When monoclinic Cs₃KAu₂As₂ (space group Pm) is calculated with DFT-HSE06, the volume is 36.1 Å³ per atom.

When PtAl (space group Pnma) is calculated with rMS-RPBEl, the volume is 15.2 Å³ per atom.

When cubic WO₂ (space group Fm3̄m) (at 15 GPa) is calculated with DFT (LDA), the volume is 9.1 Å³ per atom. When WO2 (P21/c) at ambient pressure is measured, the volume is 11.09 Å³/atom (diffraction).

We ran PET-OMAD-S+D3(BJ) (machine-learned potential) on Al2BAs3 (space group I-4m2) (+0.75% biaxial strain in the (001) plane) and found that its volume is 19.3 Å³ per atom.

When cubic ordered TiGa₀.₅Al₀.₅ (space group Fm3̄m) is calculated with DFT-PBEsol, the volume is 15.5 Å³ per atom.

When InGaMgO4 (space group R3m) is calculated with DFT-PBEsol, the volume is 11.6 Å³ per atom.

When In2S2Se (space group Imm2) is calculated with BEEF-vdW, the volume is 29.3 Å³ per atom.

We ran DFT-PBEsol on Dy2Pt2BiSb (space group P-4m2) and found that its volume is 24.0 Å³ per atom.

We ran DFT-r2SCAN on tetragonal Cs₂PbCl₂At₂ (space group I4/mmm) (+2% [110] uniaxial strain) and found that its volume is 46.1 Å³ per atom.

We ran PET-OMat-S+D3(BJ) (machine-learned potential) on Na2CdCl4 (space group Cmmm) and found that its volume is 24.4 Å³ per atom.

When Sc2SbTe (space group P-6m2) is calculated with rSCAN, the volume is 26.0 Å³ per atom.

We ran PET-OMAD-S (machine-learned potential) on orthorhombic Sc₂SnN₃ (space group Immm) and found that its volume is 12.1 Å³ per atom.